DFT results

crystal	symmetry	case	functional	remark	ω_max(Γ) [1/cm]	observed
tetragonal Ni3RuV2	P4/mmm	-	GGA-PBEsol	without LO-TO splitting	275	-
tetragonal CaN4SrTi2	P4mm	-	MACE-MPA-0+D3(BJ) (machine-learned potential)	without LO-TO splitting	736	-
orthorhombic Ba7In3O2	Cmmm	-	GGA-PBEsol	without LO-TO splitting	256	-
Ni2CuAl4	I4/mmm	-	PET-OMat-S (machine-learned potential)	without LO-TO splitting	305	-
Sc6ZrSnO2	Cm	-	MACE-MPA-0 (machine-learned potential)	without LO-TO splitting	429	-
tetragonal Al3CuP2Se2	P-4m2	-	PBEsol+U+SOC	without LO-TO splitting	447	-
monoclinic LiNiO2	C2/c	-	CHGNet 0.3.0 (machine-learned potential)	without LO-TO splitting	451	LiNiO2 (R-3m): highest zone-centre phonon = 545 cm⁻¹ (powder, Raman scattering)
monoclinic C10H6O6	C2/c	at 6 GPa	rVV10	without LO-TO splitting	3287	-
orthorhombic Co2NiPdRu4	Amm2	-	PET-OMat-S (machine-learned potential)	without LO-TO splitting	260	-
orthorhombic C2H3P5O2	P212121	-	rVV10	without LO-TO splitting	3110	-
CuAu-ordered AsGa2P	-	-	PBEsol+D3(BJ)	without LO-TO splitting	366	-
cubic NbNi7	Fm-3m	-	GGA-PBEsol	without LO-TO splitting	286	-
orthorhombic CaNiSi2	Cmcm	-	HSE	without LO-TO splitting	428	-
LiNbRuSi	F-43m	-	SG4	without LO-TO splitting	476	-
Na2PtC6N6	P-31m	-	GGA-PBEsol	without LO-TO splitting	2265	-
orthorhombic Al3Mn2Zn3	Pmmm	-	PET-OMat-S (machine-learned potential)	without LO-TO splitting	350	-
tetragonal Al3Ir4MgRh4Zn4	P-42m	-	PET-OMAD-S (machine-learned potential)	without LO-TO splitting	367	-
C15 Mo2Zr	Fd-3m	-	r²SCAN	doubtful; without LO-TO splitting	324	-
tetragonal CaPb4Se5	I4/m	-	PET-OMat-S (machine-learned potential)	without LO-TO splitting	163	-
BaCuF6	R-3m	-	SevenNet-0 (machine-learned potential)	without LO-TO splitting	453	-
monoclinic Al4Au4Se7Te	Pm	-	SevenNet-l3i5 (machine-learned potential)	without LO-TO splitting	350	-
SbO2IF8	P21/c	-	HSE06+D3(BJ)	without LO-TO splitting	882	-
orthorhombic SbSc4Te3	Pmm2	-	GGA-PBEsol	without LO-TO splitting	239	-
cubic Co4NaO8Y	F-43m	-	PET-OMat-S (machine-learned potential)	without LO-TO splitting	731	-